According to r2SCAN+D3(BJ)-ATM, Nb2Se (P4/nmm) has a DOS within ~0.4 eV of EF of 0.545 states/eV per atom. According to r2SCAN, ZrPd2Al (Fm-3m) (on the lattice of ZrPd2In) (remark: without LO-TO splitting) has a highest-frequency Γ mode without LO–TO splitting of 205 cm-1. According to PBEsol+D3, Li6Cl2I3Br (P1) has a CBM effective mass of 0.38 m0. According to PET-OMAD-S (machine-learned potential), Ca2HgNAs (P4/mmm) (on the lattice of Ca2HgNSb) (remark: without LO-TO splitting) has a highest-frequency Γ mode without LO–TO splitting of 468 cm-1. At the MS1 level, RuSbAs (Pmn21) shows a cell volume per atom of 18.8 Å3/atom. According to PBEsol, TaPt (P4/mmm) has a formation energy from the elements of -0.67 eV atom⁻¹. At the HSE06 level, InGa3P2Sb2 (P3m1) shows a formation energy from the elements of -0.27 eV atom⁻¹. Measurements on unstrained SiO2 (quartz, P3121) find a band gap of 9.0 eV (approximate). According to r2SCAN, SiO2 (Ibam) (-3.6% biaxial strain in the (010) plane, other dimensions held) has a calculated band gap Eg of 6.62 eV. According to r2SCAN+SOC, Ga3AsSb2 (P3m1) (at 8 GPa) has a DOS within ~0.2 eV of EF of 0.011 states/eV per atom. According to HSE06, CaRhNiSi2 (I-4m2) has a DOS within ~0.2 eV of EF of 0.429 states/eV per atom. According to HISS+SOC, MgZr3N (Pm-3m) (on the lattice of MgTi3N) has a DOS within ~0.2 eV of EF of 0.246 states/eV per atom. According to r2SCAN, D019 Fe3Ga (+1.6% biaxial strain in the (10-10) plane, other dimensions held) (remark: without LO-TO splitting) has a highest-frequency Γ mode without LO–TO splitting of 289 cm-1. At the MACE-MPA-0 (machine-learned potential) level, SrMgCuZn (R3m) shows a bulk modulus B0 of 31 GPa. At the PET-OMat-S (machine-learned potential) level, VCo2Zn (P4/mmm) (remark: doubtful: the cell is unstable against strain in DFT) shows a bulk modulus B0 of 170 GPa. In experiments on Hg2GeTe4 (I-4), the band gap is 0.4 eV (polycrystal, Goldsmid-Sharp estimate from the measured Seebeck maximum). At the SCAN0 level, Hg2GeTe4 (I-42m) shows a calculated Eg^dir of 1.716 eV. As measured, GaSe (ε, P-6m2) has a highest zone-centre phonon of 308 cm⁻¹ (298 K, A1' mode, Raman). According to rVV10, delta-GaSe (remark: without LO-TO splitting) has a highest-frequency Γ mode without LO–TO splitting of 288 cm-1. At the r2SCAN+SOC level, TiWMo2Si8 (P4/mmm) shows a formation energy from the elements of -0.40 eV atom⁻¹. Experimentally, VCo3 (Pm-3m) has a = 3.564 Å (polycrystal, X-ray diffraction). According to r2SCAN, VCo3 (Pm-3m) has a lattice parameter a of 3.476 Å, a density of 9.005 g/cc, a mean distance to the closest neighbouring atom of 2.458 Å and an average distance between V and its 12 nearest neighbours of 2.458 Å. At the PBEsol level, MgCd2Zn2Se5 (Imm2) (on the lattice of MgCd2Zn2S5) shows a lowest Γ-point phonon frequency excluding acoustic modes (imaginary reported as negative) of -31.99 cm-1, a relative permittivity εr (electronic contribution, averaged over directions) of 6.779 and a directionally averaged long-wavelength refractive index of 2.604. Measurements on Cu2CdSnS4 (I-42m) at ambient pressure find a band gap of 1.38 eV. According to revPBE0, černýite (Cu2CdSnS4) (at 3 GPa) has a calculated Eg^dir of 1.985 eV. According to r2SCAN, Sc2IrAg (Fm-3m) has a formation energy from the elements of -0.72 eV atom⁻¹. At the HSE06 level, TaNbPt2Pd8 (C2/m) shows a formation energy from the elements of -0.54 eV atom⁻¹. At the HISS level, CaZrO3 (Pm-3m) (on the lattice of CaGeO3) shows a calculated band gap Eg of 5.78 eV. At the SevenNet-l3i5 (machine-learned potential) level, Sr2AsCl (R-3m) (remark: without LO-TO splitting) shows a highest-frequency Γ mode without LO–TO splitting of 160 cm-1.